orthorhombic V₅Co (No. 65) was studied in DFT (r2SCAN), where its largest atomic magnetic moment equals 1.20 μB, its magnetisation μ0M equals 0.04 T, its absolute spin polarisation at the Fermi level equals 27 % and its energy advantage of parallel spin alignment over the best alternative arrangement equals 30 meV per magnetic atom.

LaCo3CuC (P6/mmm) was studied in DFT (r2SCAN), where its largest atomic magnetic moment equals 0.64 μB, its magnetisation μ0M equals 0.05 T, its absolute spin polarisation at the Fermi level equals 18 % and its energy advantage of parallel spin alignment over the best alternative arrangement equals -15 meV per magnetic atom.

Cs2KMnF6 (I4/mmm) was studied in r2SCAN+U (remark: the magnetic order is undecided), where its largest atomic magnetic moment equals 3.31 μB, its magnetisation μ0M equals 0.25 T and its energy advantage of parallel spin alignment over the best alternative arrangement equals 0.0 meV per magnetic atom.

orthorhombic Sr₄Zn₃Ga (No. 25) was studied in DFT (r2SCAN), where its largest atomic magnetic moment equals 0.04 μB, its magnetisation μ0M equals 0.03 T and its absolute spin polarisation at the Fermi level equals 4 %.

Within DFT (r2SCAN), TiW (Cmmm) (remark: the magnetic order is undecided) is found to have a largest atomic magnetic moment of 0.10 μB, a magnetisation μ0M of 0.05 T, an absolute spin polarisation at the Fermi level of 3 % and an energy advantage of parallel spin alignment over the best alternative arrangement of 0.0 meV per magnetic atom.

Within DFT (r2SCAN), rhombohedral V₈Co (No. 148) (remark: the magnetic order is undecided) is found to have a largest atomic magnetic moment of 0.47 μB, a magnetisation μ0M of 0.07 T and an absolute spin polarisation at the Fermi level of 15 %.

cubic Mg₃NiO₄ (No. 221) was studied in r2SCANh, where its largest atomic magnetic moment equals 1.64 μB, its magnetisation μ0M equals 0.00 T and its energy advantage of parallel spin alignment over the best alternative arrangement equals -154 meV per magnetic atom.

tetragonal Eu₂CoRu₃Ge₄ (No. 115) was studied in DFT (r2SCAN), where its largest atomic magnetic moment equals 6.73 μB, its magnetisation μ0M equals 0.88 T, its absolute spin polarisation at the Fermi level equals 31 % and its energy advantage of parallel spin alignment over the best alternative arrangement equals 11 meV per magnetic atom.

Within DFT (r2SCAN), hexagonal Hf₂ReCo₃ (No. 194) is found to have a largest atomic magnetic moment of 1.39 μB, a magnetisation μ0M of 0.00 T, an absolute spin polarisation at the Fermi level of 0.00 % and an energy advantage of parallel spin alignment over the best alternative arrangement of -27 meV per magnetic atom.

Nb2Se2S (P21/m) was studied in DFT (r2SCAN) (remark: the magnetic order is undecided), where its largest atomic magnetic moment equals 0.09 μB, its magnetisation μ0M equals 0.01 T, its absolute spin polarisation at the Fermi level equals 6 % and its energy advantage of parallel spin alignment over the best alternative arrangement equals 2 meV per magnetic atom.

orthorhombic Mn₅As₄ (No. 36) was studied in DFT (r2SCAN), where its largest atomic magnetic moment equals 3.99 μB, its magnetisation μ0M equals 0.28 T, its absolute spin polarisation at the Fermi level equals 7 % and its energy advantage of parallel spin alignment over the best alternative arrangement equals -107 meV per magnetic atom.

rhombohedral RbCrF₆ (No. 148) was studied in r2SCAN+U (remark: the magnetic order is undecided), where its largest atomic magnetic moment equals 0.87 μB, its magnetisation μ0M equals 0.097 T and its energy advantage of parallel spin alignment over the best alternative arrangement equals 0.0 meV per magnetic atom.

Within r2SCAN+U, triclinic V₆O₁₁ (No. 2) is found to have a largest atomic magnetic moment of 1.40 μB, a magnetisation μ0M of 0.54 T and an energy advantage of parallel spin alignment over the best alternative arrangement of 5 meV per magnetic atom.

triclinic YCoW₂O₈ (No. 2) was studied in r2SCAN+U (remark: the magnetic order is undecided), where its largest atomic magnetic moment equals 2.58 μB, its magnetisation μ0M equals 0.17 T and its energy advantage of parallel spin alignment over the best alternative arrangement equals -1 meV per magnetic atom.

Experiment gives Mn3SnC (Pm-3m) an ordered moment of 2.3 μB (cubic antiperovskite, for Mn, 6 K, neutron powder diffraction) and a saturation moment per atom of 0.234 μB (cubic antiperovskite, powder, 5 K, SQUID magnetization). cubic Mn₃SnC (No. 221) was studied in DFT (r2SCAN), where its largest atomic magnetic moment equals 3.04 μB, its magnetisation μ0M equals 0.00 T, its absolute spin polarisation at the Fermi level equals 0.00 % and its energy advantage of parallel spin alignment over the best alternative arrangement equals -86 meV per magnetic atom.

cubic Mn₃GeC (No. 221) was studied in DFT (r2SCAN), where its largest atomic magnetic moment equals 3.00 μB, its magnetisation μ0M equals 0.00 T, its absolute spin polarisation at the Fermi level equals 0.00 % and its energy advantage of parallel spin alignment over the best alternative arrangement equals -57 meV per magnetic atom.

Within r2SCAN+U+rVV10, rhombohedral K₆Li₂MnMo₆O₂₄·12H₂O (No. 166) (remark: the magnetic order is undecided) is found to have a largest atomic magnetic moment of 2.68 μB, a magnetisation μ0M of 0.04 T and an energy advantage of parallel spin alignment over the best alternative arrangement of 0.0 meV per magnetic atom.

Experiment gives MnPdGe (P-62m) a net moment of 1.17 μB/atom (at 6 K). Within DFT (r2SCAN), MnPdGe (P-62m) is found to have a largest atomic magnetic moment of 3.90 μB, a magnetisation μ0M of 0.92 T, an absolute spin polarisation at the Fermi level of 1 % and an energy advantage of parallel spin alignment over the best alternative arrangement of 9 meV per magnetic atom.

Within r2SCAN+U, CrVW2O8 (Cmmm) is found to have a largest atomic magnetic moment of 2.47 μB, a magnetisation μ0M of 0.629 T and an energy advantage of parallel spin alignment over the best alternative arrangement of 6 meV per magnetic atom.

hexagonal Ti₃Te₄ (No. 176) was studied in DFT (r2SCAN) (remark: the magnetic order is undecided), where its largest atomic magnetic moment equals 0.93 μB, its magnetisation μ0M equals 0.07 T, its absolute spin polarisation at the Fermi level equals 11 % and its energy advantage of parallel spin alignment over the best alternative arrangement equals -33 meV per magnetic atom.

tetragonal CoNiPt₂ (No. 123) was studied in DFT (r2SCAN), where its largest atomic magnetic moment equals 2.19 μB, its magnetisation μ0M equals 0.82 T, its absolute spin polarisation at the Fermi level equals 68 % and its energy advantage of parallel spin alignment over the best alternative arrangement equals 34.4 meV per magnetic atom.

Ni2Ge3O8 (Cmce) was studied in r2SCAN+U, where its largest atomic magnetic moment equals 1.68 μB, its magnetisation μ0M equals 0.00 T and its energy advantage of parallel spin alignment over the best alternative arrangement equals -6 meV per magnetic atom.

tetragonal Fe₁₃Co₃ (No. 123) was studied in DFT (r2SCAN), where its largest atomic magnetic moment equals 2.84 μB, its magnetisation μ0M equals 2.51 T, its absolute spin polarisation at the Fermi level equals 48 % and its energy advantage of parallel spin alignment over the best alternative arrangement equals 197.4 meV per magnetic atom.

Sc3VO6 (Ia-3) was studied in r2SCAN+U, where its largest atomic magnetic moment equals 1.58 μB, its magnetisation μ0M equals 0.00 T and its energy advantage of parallel spin alignment over the best alternative arrangement equals -1 meV per magnetic atom.

orthorhombic BiCu₃O₆ (No. 65) was studied in DFT (r2SCAN), where its largest atomic magnetic moment equals 0.87 μB, its magnetisation μ0M equals 0.42 T, its absolute spin polarisation at the Fermi level equals 96 % and its energy advantage of parallel spin alignment over the best alternative arrangement equals 14 meV per magnetic atom.

Within DFT (r2SCAN), Nb3Mn3C (I41md) is found to have a largest atomic magnetic moment of 3.36 μB, a magnetisation μ0M of 0.26 T, an absolute spin polarisation at the Fermi level of 11 % and an energy advantage of parallel spin alignment over the best alternative arrangement of -135 meV per magnetic atom.

TiMnH4 (P4/mmm) was studied in DFT (r2SCAN), where its largest atomic magnetic moment equals 2.93 μB, its magnetisation μ0M equals 0.00 T, its absolute spin polarisation at the Fermi level equals 0.00 % and its energy advantage of parallel spin alignment over the best alternative arrangement equals -90 meV per magnetic atom.

monoclinic MnZr₂Se₄ (No. 12) was studied in DFT (r2SCAN), where its largest atomic magnetic moment equals 4.16 μB, its magnetisation μ0M equals 0.00 T, its absolute spin polarisation at the Fermi level equals 0.00 % and its energy advantage of parallel spin alignment over the best alternative arrangement equals -11 meV per magnetic atom.

Sc6CoGe2 (P-62m) was studied in DFT (r2SCAN), where its largest atomic magnetic moment equals 0.38 μB, its magnetisation μ0M equals 0.12 T and its absolute spin polarisation at the Fermi level equals 81 %.

olivine manganese(III) phosphate was studied in r2SCAN+U, where its largest atomic magnetic moment equals 3.30 μB, its magnetisation μ0M equals 0.00 T and its energy advantage of parallel spin alignment over the best alternative arrangement equals -10 meV per magnetic atom.

Within DFT (r2SCAN), Sc7Ni2Te2 (Imm2) (remark: the magnetic order is undecided) is found to have a largest atomic magnetic moment of 0.09 μB, a magnetisation μ0M of 0.03 T, an absolute spin polarisation at the Fermi level of 9 % and an energy advantage of parallel spin alignment over the best alternative arrangement of 1 meV per magnetic atom.

Within r2SCAN+U, monoclinic ZnCrF₅ (No. 15) (remark: the magnetic order is undecided) is found to have a largest atomic magnetic moment of 2.40 μB, a magnetisation μ0M of 0.41 T and an energy advantage of parallel spin alignment over the best alternative arrangement of 0.0 meV per magnetic atom.